Computed values

Formula  Space group  expt.  Functional  Result
orthorhombic TiV2Fe  Immm, No. 71  -  DFT-r2SCAN  nearest neighbours (Ti–Fe) 2.50 Å; nearest neighbours (V–V) 2.51 Å
monoclinic Zr2Pd4Cu3  C2/m, No. 12  -  DFT-r2SCAN  colour CIELAB (L*) 77; colour CIELAB (a*) 0.00; colour CIELAB (b*) -1; colour CIELAB (C*) 1
monoclinic AgPSe3F6  C2/m, No. 12  -  r2SCAN+rVV10  gap slope with pressure -18.7 meV/GPa; calculated gap slope with log volume 0.54 eV; calculated least direct gap slope with log volume 0.37 eV; hydrostatic bulk modulus 29.0 GPa
hexagonal manganese monogermanide  P63/mmc, No. 194  -  DFT-r2SCAN  mean interband ε2 from 800 to 2500 nm 22
NaLiCaBr4  Imma  -  r2SCAN+rVV10  mean Bader charge (Na) 0.87 e; mean Bader charge (Li) 0.91 e; mean Bader charge (Ca) 1.56 e; mean Bader charge (Br) -0.83 e
monoclinic La4B3C4  P2/m, No. 10  -  DFT-r2SCAN  resistivity times mean free path along worst axis 62.1 ×10⁻¹⁶ Ω m²
orthorhombic La3Pd3Zn  Cmcm, No. 63  -  DFT-r2SCAN  permittivity at 633 nm (ε1) -6.7; permittivity at 633 nm (ε2) 14
tetragonal Ca2In9Ga  P4/mmm, No. 123  -  DFT-r2SCAN  width of hyperbolic range 0.00 eV; mean interband ε2 from 800 to 2500 nm 92
tetragonal Ba7BiSb2O2  I4/mmm, No. 139  -  r2SCAN+rVV10  mean Bader charge (Ba) 1.25 e; mean Bader charge (Bi) -1.90 e; mean Bader charge (Sb) -1.93 e; mean Bader charge (O) -1.49 e
tetragonal GdFe2Si2  I4/mmm, No. 139  -  DFT-r2SCAN  unscreened plasma energy of free electrons 3.96 eV; least unscreened plasma energy over polarisations 3.51 eV; lowest plasmon 16.73 eV; sunlight absorbed by an opaque piece 49 %; daylight through a 10 nm film 31 %; width of hyperbolic range 0.00 eV
monoclinic Pd2CuAg6  C2/m, No. 12  -  DFT-r2SCAN  elastic constant (C11) 172 GPa; elastic constant (C12) 111 GPa; elastic constant (C13) 87.6 GPa; elastic constant (C22) 148 GPa; elastic constant (C23) 111 GPa; elastic constant (C33) 172 GPa
tetragonal MnAl3  P42/mnm, No. 136  -  DFT-r2SCAN  colour CIELAB (L*) 76; colour CIELAB (a*) -1; colour CIELAB (b*) 0.00; colour CIELAB (C*) 1
Sr2ZnMoO6  C2/m  Sr2ZnMoO6 (I4/m): band gap 2.7 eV (powder, diffuse reflectance)  DFT-r2SCAN  r2SCAN gap without the coupling 2.49 eV
CsPuF3  C2/m  -  DFT-r2SCAN  electron density of states mass 11 m_e; effective density of conduction states at 300 K 9.6e+20 per cm³; distance to the next conduction band of its spin 0.00 eV; hole mass 6.6 m_e; hole density of states mass 8.7 m_e; effective density of valence states at 300 K 6.4e+20 per cm³
monoclinic Bi2CuSbO6  P21/c, No. 14  -  r2SCAN shifted to the HSE06 gap  refractive index at 589 nm (at 52° from c) 2.41; refractive index at 589 nm (along b) 2.41; refractive index at 589 nm (at 16° from a) 2.54
monoclinic chromium tetrafluoride  P21/c, No. 14  -  r2SCAN+U+rVV10 shifted to the HSE06 gap  refractive index at 589 nm (at 9° from c) 1.67; refractive index at 589 nm (along b) 1.77; refractive index at 589 nm (nearly perpendicular to the bc plane) 2.05